DFT results

Q: What does SCAN give for L12 CrNi₃?
A: The magnetic moment is 0.56 μB per atom.

Q: What does DFT-PBEsol give for Ti₃Co₂Cu (P4/mmm, No. 123) (+3% biaxial strain parallel to (001), zero out-of-plane strain)?
A: The magnetic moment is 0.11 μB per atom.

Task: estimate the BLYP result for MnFePtGa (F-43m) (on the lattice of MnFeNiGa).
Answer: magnetic moment 1.02 μB per atom

Task: estimate the DFT (LDA) result for Cd₂MnI₆ (P3̄1m, No. 162).
Answer: magnetic moment 0.56 μB per atom

Q: What does SCAN+rVV10 give for LaCrO₃ (R3̄c, No. 167) (remark: not the ground state)?
A: The magnetic moment is 0.60 μB per atom.

Q: What does AM05+U+SOC give for MnHg₃Se₄ (P4̄2m, No. 111)?
A: The magnetic moment is 0.00 μB per atom.

Q: What does DFT-PBEsol give for Co₃Ni (Pm3̄m, No. 221)?
A: The magnetic moment is 1.39 μB per atom.

Task: estimate the PBEsol+U result for Gd₂Si₂O₇ (C2/m, No. 12).
Answer: magnetic moment 1.27 μB per atom

Q: What does rVV10 give for TiVTaS6 (P3m1) (on the lattice of TiSnTaS6)?
A: The magnetic moment is 0.12 μB per atom.

Task: estimate the LAK result for MnFe₂In (Fm3̄m, No. 225) (remark: not the ground state).
Answer: magnetic moment 2.33 μB per atom

Task: estimate the HSEsol result for TaMnRh₂ (P4/mmm, No. 123) (remark: doubtful: it relaxed to a cell whose proportions differ from the given one's by over 8%).
Answer: magnetic moment 0.99 μB per atom

Task: estimate the optPBE-vdW result for Cd2MnCl6 (P-31m).
Answer: magnetic moment 0.56 μB per atom

Task: estimate the HISS result for Fe₃CoNi₂ (P4/mmm, No. 123) (remark: doubtful: the cell isn't fully relaxed).
Answer: magnetic moment 2.25 μB per atom

Q: What does DFT-r2SCAN give for FeCo2In4 (I4/mmm)?
A: The magnetic moment is 0.66 μB per atom.

Experiment gives Co2MnGa (Fm-3m) a saturation moment per atom of 1.012 μB (L21 full Heusler (Cu2MnAl type), magnetometry).
Task: estimate the rMS-RPBEl result for full-Heusler Co₂MnGa.
Answer: magnetic moment 1.04 μB per atom

Q: What does DFT-HSE06 give for CaRhP (P6₃/mmc, No. 194) (keeping the CaAuP lattice)?
A: The magnetic moment is 0.00 μB per atom.